{"formula": "PtTe2", "case": "sheet", "xc": "PBEsol", "valence band maximum below the vacuum level [eV]": 4.8}
{"formula": "In4O4SeS", "sg": "P-6m2, #187", "case": "under biaxial strain of +0.5% in the (0001) plane", "xc": "PBE0", "calculated minimum vertical band gap [eV]": 0.733}
{"formula": "KSbO3", "sg": "Pnma", "case": "-2.4% biaxial strain in the (100) plane", "xc": "HSE06@PBE", "remark": "doubtful: a single step from semilocal orbitals may not be sound here", "calculated minimum vertical band gap [eV]": 0.723}
{"formula": "Si2CN4", "sg": "Aea2, #41", "case": "under biaxial strain of -1.2% in the (001) plane", "xc": "MACE-MPA-0+D3(BJ) (machine-learned potential)", "average volume per atom [Å³/atom]": 13}
{"formula": "Hf2Ag", "sg": "I4/mmm, #139", "case": "under 6 GPa", "xc": "PBEsol", "density of electronic states g(E) within roughly 0.2 eV on either side of the Fermi level [states/eV per atom]": 0.410, "⟨v_F⟩ [10⁵ m/s]": 4.908}
{"formula": "BaSrTi2O6", "sg": "Cm, #8", "xc": "PBE", "remark": "doubtful", "directionally averaged hole effective mass (harmonic mean) [m_0]": 1.504}
{"formula": "Hf3ZrN2", "sg": "Cc, #9", "xc": "r2SCAN+D3(BJ)-ATM", "density of electronic states g(E) within roughly 0.4 eV on either side of the Fermi level [states/eV per atom]": 0.404}
{"formula": "2H-WSe2", "sg": "P6_3/mmc, #194", "experiment": "highest zone-centre phonon = 310 cm⁻¹ (resonant Raman scattering)", "xc": "PET-MAD-S 1.6+D3(BJ) (machine-learned potential)", "remark": "without LO-TO splitting", "ω_max(Γ) [cm^-1]": 313}